Calculations on NaTi2O4 (Cmcm) with r²SCAN yield a ΔHf of -3.02 eV atom⁻¹. With r²SCAN, we obtain for Ca2EuTaO6 (calcium europium tantalum oxide) (R-3) a cell volume per atom of 13.8 A^3/atom. Calculations on Lu6MnPb2 (P-62m) with r²SCAN yield a maximum on-site magnetic moment of 3.64 μB, a saturation magnetisation μ_0M_s of 0.01 T, a Fermi-level spin polarization magnitude of 73 % and an energy change from FM to the most stable non-FM ordering of 48.1 meV per magnetic atom. With r²SCAN, we obtain for PbBiFeS4 (lead bismuth iron sulfide) (Imm2) a cell volume per atom of 23.8 A^3/atom. With GGA-PBE, we obtain for Cs2BeSiS4 (F222) a ΔHf of -1.16 eV atom⁻¹. Calculations on PrNi4Ge (Cmmm) with GGA-PBE yield a modulus of rigidity of 55.9 GPa and an E of 148 GPa. Calculations on rock-salt AgF (Fm-3m) with HSE yield a computed bandgap energy of 1.36 eV. Measurements on it find a band gap of 2.8 eV (4.8 K). Calculations on LiBaBr3 (lithium barium bromide) (Ama2) with r²SCAN yield a magnetization M of 0.00 μ_B/atom.